Calculated properties

Crystal & Symmetry & System & Theory & Remark & Volume [Å³/atom] & experiment \\
\hline
ZrMoSe₃Te & P3m1 & - & rVV10 & - & 24.8 & - \\
Ni₅Pd & R32 & - & EAM (force field) & - & 11.7 & - \\
ordered ScAl₀.₂₅Ga₀.₇₅ & Cm & - & r2SCAN & - & 19.7 & - \\
Co₂NiGe₂ & R3m & uniaxially strained by +1.6% along [112̄0] & LDA & - & 11.4 & - \\
PtSn₂S₅Se & P3m1 & - & BEEF-vdW & doubtful: it relaxed to a cell whose proportions differ from the given one's by over 8% & 24.8 & - \\
NbIr₂Pt & P4/mmm & - & PBEsol & - & 14.8 & - \\
MgTl₂ZnF₆ & Fm3̄m & - & AM05+U & - & 13.5 & - \\
SrLaGa₄ & I4̄m2 & - & rMS-RPBEl & - & 24.9 & - \\
V₅TaIr₂ & P4̄m2 & - & TM & doubtful: the cell isn't fully relaxed & 14.0 & - \\
Sc₂TiAl & Fm3̄m & - & HSE06 & doubtful & 20.6 & - \\
RbPbI₃ & I4/mcm & - & HSE06 & - & 48.3 & - \\
Al₄S₄IClBr₂ & P1 & - & r2SCAN+D3(BJ) & - & 27.1 & - \\
Cd₄SSe₂Te & R3m & - & r2SCAN+SOC & - & 29.4 & - \\
Ca₂FeCo₃Si₄ & C222 & - & r2SCAN & - & 14.9 & - \\
Sr4SnTe5 & I4/mmm & -1.5% uniaxial strain along [001] & r2SCAN & - & 36.3 & - \\
Al₂BiSbO₈ & Cmmm & - & r2SCAN+rVV10 & - & 10.6 & - \\
GaAl₂N₂As & P2₁ & - & LDA & - & 13.5 & - \\
Hf₂Pt₂ZnHg & C2/m & under biaxial strain of -0.8% in the (001) plane & SevenNet-l3i5 (machine-learned potential) & - & 18.1 & - \\
chalcopyrite CdGeAs₂ & - & uniaxially strained by -3% along [110] & PBEsol & - & 24.7 & - \\
ZnTi & P4/nmm & - & PBEsol & - & 15.0 & - \\
Sr₂N₂Cl & C2/c & under biaxial strain of -3% in the (001) plane & MACE-MPA-0 (machine-learned potential) & - & 19.9 & - \\
TiCd₂ & P4/nmm & - & LDA & - & 18.3 & - \\
Mg₄SnC₂Sb & P6̄m2 & - & BEEF-vdW & - & 18.6 & - \\
Cu₂InAlO₄ & P2/m & - & PBEsol & - & 11.7 & - \\
Mg4SSe3 & Pm-3m & - & PBEsol & - & 19.5 & - \\
YScInN₃ & P3m1 & under biaxial strain of -3% in the (0001) plane & PBEsol & - & 12.1 & - \\
ordered Sn₀.₁₂₅Ge₀.₁₂₅Si₀.₇₅ & Pm & - & PBEsol & - & 21.8 & - \\
Ti₂MoGa₂ & C2/m & - & r2SCAN & - & 15.6 & - \\
TaAu₂Al & P6₃/mmc & - & vdW-DF2 & - & 19.4 & - \\
RuAsSe & P2₁/c & - & rev-vdW-DF2 & - & 18.2 & - \\
HgF & I4/mmm & - & r2SCAN+rVV10 & - & 17.8 & volume 18.25 Å³/atom (diffraction) \\
Ti2InN & R-3m & - & PBEsol & - & 14.1 & - \\